1. AuNi4In (P-6m2): PBEsol volume 13.1 A^3/atom
2. Sb₂Se₂Te (R-3m, No. 166): rVV10 volume 30.0 A^3/atom; vs expt.: Sb2Se2Te (R3m): volume 28.79 Å³/atom (diffraction)
3. Ru5Mo3 (P4/mmm): PBEsol volume 14.5 A^3/atom
4. MoP₂ (Cmc2₁, No. 36), at 12 GPa: PBEsol volume 13.6 A^3/atom
5. MoIrCo₅Al (Amm2, No. 38), -1.5% biaxial strain in the (100) plane: PBEsol volume 11.3 A^3/atom
6. C₁₄H₂₄Si₂ (C2/m, No. 12), at 0.5 GPa: r2SCAN+D3(BJ) volume 9.1 A^3/atom; vs expt.: C14H24Si2 (C2/m) at ambient pressure: volume 10.27 Å³/atom (173 K, diffraction)
7. SrCaAgMg (Cm, No. 8): r2SCAN volume 32.3 A^3/atom
8. BaBi₂O₄ (R-3m, No. 166): HSE06+D3 volume 20.6 A^3/atom
9. Ti₄CN (I-4m2, No. 119): MACE-MPA-0 (machine-learned potential) volume 13.1 A^3/atom
10. CoRh₂Se₄ (C2/m, No. 12): PBEsol volume 16.9 A^3/atom
11. C8H7ClO2Ru (P-1): r2SCAN+D3(BJ) (remark: doubtful: the cell isn't fully relaxed) volume 11.5 A^3/atom
12. RhCo₃N (Pm-3m, No. 221): PET-OMat-S (machine-learned potential) volume 10.8 A^3/atom
13. 2H-CuAlO2 (P63/mmc): rigid-ion Morse (force field) volume 9.8 A^3/atom; vs expt.: volume 9.99 Å³/atom (diffraction)
14. BeAg₂SiTe₃S (P1, No. 1): HSE06 volume 25.6 A^3/atom
15. NpRh₂Ge₂ (I4/mmm, No. 139), +1.5% uniaxial strain along [001]: PBEsol volume 17.2 A^3/atom
16. C₁₆H₁₀ZnN₄O₂ (P-1, No. 2), at 2 GPa: r2SCAN+D3(BJ) volume 8.9 A^3/atom